cubic TiS2 [Fd-3m] by MACE-MPA-0 (machine-learned potential) => ΔHf -1.3 eV/atom; vs observed: TiS2 (P-3m1): formation enthalpy = -407 kJ/mol (powder, thermochemical tables of Kubaschewski et al.)
δ-AuSn [P6_3/mmc], W substitutional on Au (W_Au), 1 out of 16 by DFT-HSE06 => electronic density of states near the Fermi level (within about 0.4 eV) 0.377 states/eV per atom
V2NAs [P63/mmc], (11-20) surface, 7.6 Å film by DFT-HSE06 => electronic density of states near the Fermi level (within about 0.2 eV) 0.380 states/eV per atom
Co3Fe6Ni3Pt4 [Cmmm], Cr substitutional on Fe (Cr_Fe) (next to 2 Co, 4 Fe, 2 Ni and 4 Pt), 1 out of 12 by MACE-MPA-0 (machine-learned potential) => energy of substitution 0.3 eV
ordered Ga0.75Al0.25P0.25Sb0.75 [Amm2], Ge substitutional on Sb (Ge_Sb) (next to 4 Ga), 1 out of 12 by DFT-r2SCAN => lattice parameter a 4.177 angstrom, b lattice parameter 8.412 angstrom, c 11.93 angstrom, doped-site bond distance d_avg, averaged over the 4 nearest neighbours 2.438 angstrom, per-atom volume change ΔV/V0 -1.518 %
Al2Co3Ta [P4/mmm] by DFT-PBEsol => volume per atom 12 Å³/atom
ordered K1.5Na0.5ZnSn [Pm], Cs substitutional on K (Cs_K) (site 3 of 3), 1 out of 12 by DFT-r2SCAN => lattice parameter a 6.470 angstrom, b lattice parameter 6.094 angstrom, c 7.105 angstrom, doped-site bond distance d_avg, averaged over the 14 nearest neighbours 3.899 angstrom, per-atom volume change ΔV/V0 1.472 %
Al5As2Sb3 [R3m], (11-20) surface, 6.3 Å film by DFT-HSE06 => calculated energy band gap 0.7 eV
CuIrZn6 [Pmm2], neutral Zn vacancy (V_Zn) (site 2 of 4), 32-atom cell, μi = μi(pure element) by DFT-PBEsol => formation enthalpy 0.9 eV
monoclinic O4SiSr2, Ag substitutional on Sr (Ag_Sr) (8-fold site), 1 out of 8 by r2SCAN+D3(BJ) => energy of substitution 7.9 eV
Ni5RuTa2 [Cmmm] by N12 => ΔHf -0.3 eV/atom
TaPtS2Se2, Cl substituting for Se (next to 2 Pt and 1 Ta) in a sheet, 25% Cl by DFT (LDA) => electronic density of states near the Fermi level (within about 0.4 eV) 0.362 states/eV per atom
(1 0 0)-oriented Co2NiW surface [I4/mmm], film thickness 3.6 Å by DFT-HSE06 => calculated energy band gap 0.0 eV
FeHgO [C2/m] by MGGAC => electronic density of states near the Fermi level (within about 0.2 eV) 0.445 states/eV per atom, degree of spin polarisation around EF -31.98 %, maximum atom-resolved spin moment 3.313 Bohr magnetons
AgCuS2SiTe2Zn [C2] by DFT-PBEsol (remark: doubtful: the gap is so narrow that the bands may be crossed or inverted) => calculated energy band gap 0.0 eV
I2O4Pb3Te [Amm2] by DFT-HSE06 (remark: doubtful) => orientationally averaged effective hole mass (harmonic average) 0.794 m0